First-principles data

crystal  space group  method  result  experimental value
ordered Hf0.4Zr0.6  C2/c  DFT-r2SCAN  nearest neighbours (Hf–Zr) 3.15 Å  -
Ga5InMg7  Imm2  DFT-r2SCAN  plasma frequency 5.83 eV; rms Fermi velocity 8.28 ×10⁵ m/s; resistivity times mean free path 12.9 ×10⁻¹⁶ Ω m²; lowest plasma frequency 4.53 eV; highest plasma frequency 6.65 eV; resistivity times mean free path along best axis 10.6 ×10⁻¹⁶ Ω m²  -
Sn2InAgSr  I-4m2  DFT-r2SCAN  states at the Fermi level per eV per atom of its element (Sr 4d) 0.20; states at the Fermi level per eV per atom of its element (Ag 4d) 0.046; states at the Fermi level per eV per atom of its element (In 5s) 0.12; states at the Fermi level per eV per atom of its element (In 5p) 0.17; states at the Fermi level per eV per atom of its element (Sn 5s) 0.076; states at the Fermi level per eV per atom of its element (Sn 5p) 0.25  -
Hf4LaSe8  R-3m  r2SCAN+rVV10  colour CIELAB (L*) 65; colour CIELAB (a*) -11; colour CIELAB (b*) -4; colour CIELAB (C*) 12  -
Na4BaSi2Se6  C2  DFT-HSE06  computed band gap 3.55 eV  -
KInGeO4  P21/m  r2SCAN shifted to the HSE06 gap  refractive index at long wavelengths 1.73; electronic permittivity 3.01; refractive index at 589 nm 1.76; birefringence at long wavelengths 0.079; birefringence at 589 nm 0.085; Abbe number 32  -
PuPbLiCl6  P-31c  r2SCAN+U  computed band gap 1.99 eV  -
La2Ag3Ga  Pmm2  DFT-r2SCAN  width of hyperbolic range 0.00 eV; mean interband ε2 from 800 to 2500 nm 40  -
Ba3BO7P  P63mc  DFT-r2SCAN  field gradient Vzz (B) 2.69 ×10²¹ V/m²; field gradient's asymmetry (B) 0.00; quadrupole coupling size (B) 2.64 MHz; highest NQR line (B) 1.32 MHz; field gradient Vzz (P) 0.072 ×10²¹ V/m²; field gradient's asymmetry (P) 0.00  -
CoS2O8  C2/m  r2SCAN+U+rVV10  nearest neighbours (S–O) 1.42 Å; nearest neighbours (Co–O) 1.88 Å  -
CrVO4-type InPO4  -  DFT-r2SCAN  field gradient Vzz (In) 15.8 ×10²¹ V/m²; field gradient's asymmetry (In) 0.30; quadrupole coupling size (In) 294 MHz; highest NQR line (In) 48.7 MHz; field gradient Vzz (P) -2.61 ×10²¹ V/m²; field gradient's asymmetry (P) 0.62  -
perovskite SnCdO3  -  DFT-r2SCAN  field gradient Vzz (Cd) -7.19 ×10²¹ V/m²; field gradient's asymmetry (Cd) 0.13; field gradient Vzz (Sn) 3.23 ×10²¹ V/m²; field gradient's asymmetry (Sn) 0.22  -
RhSrO3  Cmcm  DFT-r2SCAN  electrons per atom (filled shells, Rh 4d) 7.0; band centre from the Fermi level (filled shells, Rh 4d) -3.42 eV; electrons per atom (filled shells, O 2p) 5.0; band centre from the Fermi level (filled shells, O 2p) -3.54 eV  -
InPt2Mg3  Fd-3m  DFT-r2SCAN  absorption of a small sphere in water (400 to 700 nm) 17 μm²/μm³; absorption of a small sphere in water (700 to 1350 nm) 4.3 μm²/μm³  -
Bi2Ni2Ba  I4/mmm  DFT-r2SCAN  colour CIELAB (L*) 68; colour CIELAB (a*) 4; colour CIELAB (b*) 6; colour CIELAB (C*) 8  -
Sn5La4Ge2  P2/m  DFT-r2SCAN  reflectance (450 nm) 51 %; reflectance (550 nm) 51 %; reflectance (633 nm) 53 %; reflectance (650 nm) 54 %  -
MnNb(PO4)2  P21/m  r2SCAN+U  mean electron mass 11.00 electron masses  -
LaMgZn2Ga2  P-3m1  DFT-r2SCAN  mean Bader charge (La) 1.39 e; mean Bader charge (Mg) 1.57 e; mean Bader charge (Zn) -0.60 e; mean Bader charge (Ga) -0.88 e  -
15R-ZnS  -  DFT-r2SCAN  distance to the next valence band 0.00 eV  -
Zr2Ba3S6  R-3c  r2SCAN+rVV10  states at the Fermi level per eV per atom of its element (Ba 5d) 0.26; states at the Fermi level per eV per atom of its element (Zr 4d) 0.68; states at the Fermi level per eV per atom of its element (S 3p) 0.039  -
SnCdSbP  I212121  r2SCAN+rVV10  bulk modulus 53 GPa  -
Ba4Sm4Zn3PtO15  P63mc  DFT-r2SCAN  volume 14.7 Å³ per atom  volume = 14.79 Å³/atom (diffraction)
SnAu3La2  Pmm2  DFT-r2SCAN  electrons per atom (filled shells, La 5d) 2.1; band centre from the Fermi level (filled shells, La 5d) -2.72 eV; electrons per atom (filled shells, La 4f) 0.2; band centre from the Fermi level (filled shells, La 4f) -2.03 eV; electrons per atom (filled shells, Au 5d) 9.6; band centre from the Fermi level (filled shells, Au 5d) -4.82 eV  -
KRu2P2  I4/mmm  DFT-r2SCAN  reflectance (450 nm) 39 %; reflectance (550 nm) 33 %; reflectance (633 nm) 29 %; reflectance (650 nm) 29 %  -
GaPt4Y  Cmcm  DFT-r2SCAN  interband ε2 (0.5 eV) 56; interband ε2 (0.75 eV) 53; interband ε2 (1 eV) 42; interband ε2 (1.25 eV) 44; interband ε2 (1.5 eV) 33; interband ε2 (2 eV) 27  -
MoZr3  P4/mmm  DFT-r2SCAN  states at the Fermi level 1.42 per eV per atom  -
PuRbCl6  P-31c  r2SCAN+U  electrons per atom (filled shells, Rb 4p) 6.0; band centre from the valence band top (filled shells, Rb 4p) -8.49 eV; electrons per atom (filled shells, Pu 6d) 2.4; electrons per atom (filled shells, Pu 5f) 4.8; band centre from the valence band top (filled shells, Pu 5f) -1.57 eV; electrons per atom (filled shells, Cl 3p) 5.3  -
AcIn2CsI6  R3  r2SCAN+rVV10  computed band gap 2.68 eV  -
K3La3HfS8  R-3m  r2SCAN+SOC  valence spin splitting 0.00 meV; valence spin splitting coefficient α 0.00 eV Å; conduction spin splitting 0.00 meV; conduction spin splitting coefficient α 0.00 eV Å  -
CaCo2BP  I4mm  DFT-r2SCAN  bulk modulus 105 GPa  -
CoMgLa2  P4/mmm  DFT-r2SCAN  unscreened plasma energy of free electrons 4.04 eV; least unscreened plasma energy over polarisations 3.20 eV; lowest plasmon 11.09 eV; plasmonic quality −ε1/ε2 at 633 nm 0.08; sunlight absorbed by an opaque piece 42 %; daylight through a 10 nm film 22 %  -
Ag5As  Cm  DFT-r2SCAN  plasma frequency 5.68 eV; rms Fermi velocity 9.38 ×10⁵ m/s; resistivity times mean free path 15.0 ×10⁻¹⁶ Ω m²; lowest plasma frequency 4.68 eV; highest plasma frequency 6.14 eV; resistivity times mean free path along best axis 12.7 ×10⁻¹⁶ Ω m²  -